First-principles data

At the DFT code (PBEsol) level, Si: silicon with 3 O and 1 H added, in charge state +1, structure 62beab shows an E − E_initial of -0.29 eV.
According to r2SCAN meta-GGA, B2 Mg1 O6 Sr2 (space group C2/m, No. 12) has a volumetric mass density of 4.23 g/cc and a cohesive energy (E_coh) of 6.21 eV atom⁻¹.
According to DFT (PBE), Ce2 Hf4 Re3 W9 (space group P-3m1, No. 164) has a mean atomic volume of 18.8 Å³/atom.
According to HSE06 hybrid DFT, NbVO2F6 (space group Amm2) has a calculated smallest direct band-gap energy Eg,dir of 3.91 eV.
According to VASP (mBJ), a 0.92 µm Ga4As3P film with a doping density of 1 × 10^15 cm^-3 (remark: an upper limit) has a tunneling current density at breakdown (log10) of -20 A/cm².
At the r2SCAN meta-GGA level, Cu4 H1 La1 Y1 (space group P-6m2, No. 187) shows a calculated bandgap of 0.00 eV.
According to r2SCAN+rVV10, Bi1 Ce2 N2 (space group I4/mmm, No. 139) has a mean atomic volume of 21.3 Å³/atom.
At the VASP (PBEsol with hybrid band edges) level, a crystal of WSe2 with niobium doping of 10^20 per cm³, thermally annealed at 650 °C following 675 °C growth at anion share 0.6 under hydrogen at 10^−0.5 bar (remark: an upper limit) shows a log₁₀(compensating charge density/cm⁻³) of 12.
At the r2SCAN meta-GGA level, Ca1 O6 Te1 Zr1 (space group P312, No. 149) shows a volumetric mass density of 4.78 g/cc, a decomposition energy (negative if stable) of 43 meV atom⁻¹ and a cohesive energy (E_coh) of 5.52 eV atom⁻¹.
At the effective-mass theory with HSE06 parameters level, GaP:Mg ([Mg] = 1×10¹³ cm⁻³, ε = +0.42%) shows a root mean square (RMS) radius of 2.49 nm.
According to r2SCAN meta-GGA, Cs2 F6 Li1 Y1 (space group Fm-3m, No. 225) has a mean atomic volume of 17.0 Å³/atom.
At the DFT code (r2SCAN) level, a 4H-SiC crystal grown in hydrogen (10^−1 bar, 2175 °C, anion share 1) with Al incorporated at 10^19.3 cm⁻³ (remark: hydrogen from H2 or its compound with the anion, whichever gives it the lower chemical potential; in holes, at the solubility limit) shows a base-10 logarithm of the doping limit per cm³ of 20.63.
At the DFT code (r2SCAN) level, Si, doped with 10^20.47 cm⁻³ Ga, grown at 1200 °C shows a log10 of the free hole concentration p in cm⁻³ of 20.47, a log₁₀(compensating charge density/cm⁻³) of 14.66 and a supersaturation (μ − μ_sat) of -0.0254 eV.
At the RPBE level, the trinickel boride (010) surface (space group Pnma, No. 62) shows an adsorption energy of atomic carbon at the GGA-RPBE level of 2.09 eV, an adsorption energy of atomic oxygen at the GGA-RPBE level of -0.29 eV and a RPBE adsorption energy difference E_ads(C) − E_ads(O) of 2.38 eV.
According to r2SCAN+rVV10, Ga1 Li1 O4 Sn1 (space group P4122, No. 91) has an electron density-of-states effective mass of 0.32 m0, an electron effective mass in the lightest direction of 0.32 m0, an electron effective mass in the heaviest direction of 0.34 m0, a vertical energy gap from the conduction band edge to the next band up of 2.51 eV, a valence-band DOS effective mass of 11.75 m0 and a hole effective mass in the lightest direction of 4.47 m0.
At the r2SCAN meta-GGA level, Bi1 Cs2 Hg4 Pd3 (space group R-3m, No. 166) (spin polarization neglected) shows an enthalpy of formation of -0.28 eV atom⁻¹.
According to r2SCAN+rVV10, gadolinium oxide bromide (space group P4/nmm, No. 129) has a volumetric mass density of 6.89 g/cc, a decomposition energy (negative if stable) of -133 meV atom⁻¹ and a cohesive energy (E_coh) of 6.09 eV atom⁻¹.
According to r2SCAN+rVV10, the (001) surface of Ca2RuSi (space group P4/nmm) has a surface energy per unit area of 0.54 J/m^2.
At the r2SCAN+rVV10 level, the H2 Na1 Pd3 (11-20) surface (space group P-3m1, No. 164) (same facet, different termination) (remark: perhaps lowered by a distortion) shows a surface energy per unit area of 0.96 J/m^2.
According to HSE06 hybrid DFT, tripotassium hexahydridoaluminate (space group P21/c, No. 14) has a calculated smallest direct band-gap energy Eg,dir of 4.09 eV.
At the r2SCAN meta-GGA level, rock-salt scandium monosulphide shows an enthalpy of formation of -2.11 eV atom⁻¹. When it is measured, the formation enthalpy is -413 kJ/mol (powder, 298 K, mass-loss Knudsen effusion).
According to HSE06 hybrid DFT, Ag2 Au3 S4 Se1 (space group C2/m, No. 12) has a calculated bandgap of 0.85 eV.
According to DFT (PBE), B2 ScRu (space group Pm-3m, No. 221) has a net magnetization of 0.00 μB/atom.
According to r2SCAN+rVV10, ZnTe (space group F-43m) has a net magnetization of 0.00 μB/atom.
According to HSE06 hybrid DFT, O8 P2 Pb2 Sn1 (space group C2/c, No. 15) has a calculated bandgap of 4.02 eV.
At the r2SCAN+rVV10 level, the As2 Ce1 Li2 (0001) surface (space group P-3m1, No. 164) shows a surface energy per unit area of 0.46 J/m^2.
According to r2SCAN meta-GGA, rhombohedral lanthanum aluminum oxide (space group R-3c, No. 167) has a calculated bandgap of 4.38 eV. When it is measured, the band gap is 5.6 eV (single crystal, optical measurement).
According to r2SCAN meta-GGA, the dihafnium sulfide (0001) surface (space group P63/mmc, No. 194) has an electron work function of 4.93 eV.
At the HSE06 hybrid DFT level, Al3 Ir1 O6 (space group R3, No. 146) shows a calculated bandgap of 4.71 eV.
At the r2SCAN meta-GGA level, P1 Rh1 Ru1 (space group Pnma, No. 62) shows a net magnetization of 0.00 μB/atom.
According to our DFT code (PBEsol), MoSe2: monolayer MoSe2 with 1 F, 2 Mo, 1 O and 2 H added, structure 4ea026 has an E − E_initial of -0.92 eV.
According to r2SCAN meta-GGA, F4 Nd4 S5 Sr1 (space group P4/nmm, No. 129) has a mean atomic volume of 19.3 Å³/atom.